Computed values

GaAl2N3 (Immm), ε = -2.4% along [010], all other strain components zero
functional: MN12-SX
theoretical band gap Eg: 4.74 eV
experimental value: GaAl2N3 (alloy, P63mc): band gap 4.87 eV (film, optical transmittance and reflectance)

Ti4V2C3 (P31m)
functional: HISS
theoretical band gap Eg: 0.00 eV

Ca2Y2AgAuSe2Te4 (Amm2), on the lattice of Sr2Y2AgAuSe2Te4
functional: DD-r2SCANH+SOC
theoretical smallest direct gap: 1.701 eV

PbHg2ZnS4 (I-42m), in the CdHg2ZnS4 lattice
functional: PBEsol0+SOC
theoretical smallest direct gap: 2.903 eV

TaW2Ti (C2/m)
functional: SevenNet-l3i5 (machine-learned potential)
E_f: -0.09 eV per atom

CsNaLiTaS4 (I-4)
functional: r2SCAN
remark: without LO-TO splitting
maximum zone-center phonon frequency (no LO-TO splitting): 437 cm-1

CrWCl2F4 (C2/m)
functional: PBEsol
mean separation ⟨d⟩ between fluorine and its 2 closest neighbors: 1.967 angstrom
mean separation ⟨d⟩ between chlorine and its 2 closest neighbors: 2.439 angstrom

CdMgPtSb (F-43m)
functional: N12-SX
theoretical band gap Eg: 0.00 eV

FrOsF6 (R-3m), biaxially strained by +2% in the (10-10) plane, cell otherwise fixed
functional: r2SCAN+D3(BJ)-ATM
net magnetic moment μ: 0.38 μB/atom

YZrCu2 (Fm-3m)
functional: WC
E_f: -0.08 eV per atom

B2NP (I-42d)
functional: EV93
theoretical band gap Eg: 2.55 eV

ordered Mg0.25Cd0.75S (P3m1), +1.5% uniaxial strain parallel to [0001]
functional: HSE06
theoretical smallest direct gap: 2.465 eV
total energy per atom referenced to zero strain: 1.185 meV/atom
tension-positive uniaxial stress: 1.037 GPa

Mg2CdHgSe4 (Pm), biaxially strained by +1.5% in the (100) plane, cell otherwise fixed
functional: r2SCAN
remark: doubtful
ε∞ (isotropic average): 5.550
n_avg (long-wavelength limit, mean over directions): 2.356

Na4BaSb2 (R-3m)
functional: DD-RSH-CAM
theoretical smallest direct gap: 1.296 eV

Cd2ZnSeTe2 (I-4m2), +1.2% shear strain between [001] and [100]
functional: PBEsol
lowest zone-center optical phonon frequency (negative if imaginary): 37.75 cm-1

Hf2ZnN (R-3m)
functional: PBEsol
mean atomic volume: 15.1 A^3/atom

Li2TaNbO6 (Amm2)
functional: TASK
hole effective mass (harmonic mean over directions): 3.414 m₀

InGa5B2Sb8 (R3m), -1% uniaxial strain along [11-20]
functional: HISS
total energy per atom referenced to zero strain: 0.640 meV/atom
tension-positive uniaxial stress: -0.909 GPa

ordered Rb2S0.5Se0.5 (P4/mmm), under biaxial strain of +1% in the (001) plane
functional: r2SCAN
total energy per atom referenced to zero strain: 0.765 meV/atom
avg. in-plane stress (+ = tension): 0.296 GPa

HfNb2Mo (P4/mmm), +1.5% shear strain between [001] and [100]
functional: HSE06
N(E) within ~0.2 eV of EF: 0.931 states/eV per atom
⟨vF⟩: 4.712 10⁵ m/s
total energy per atom referenced to zero strain: 0.221 meV/atom
τ: 0.141 GPa

Cu5SbTe2 (I4/mmm)
functional: HSE06
N(E) within ~0.2 eV of EF: 0.319 states/eV per atom

Cs2AuCdI (P4/nmm), under an applied pressure of 4 GPa
functional: PBEsol+D3
remark: doubtful
N(E) within ~0.2 eV of EF: 0.232 states/eV per atom

Cd2MnTe3 (P6_3mc)
functional: LDA
remark: not the ground state
maximum atom-resolved spin moment: 4.223 μ_B

CsRbK2I4 (P2/m)
functional: HSE06
theoretical band gap Eg: 4.80 eV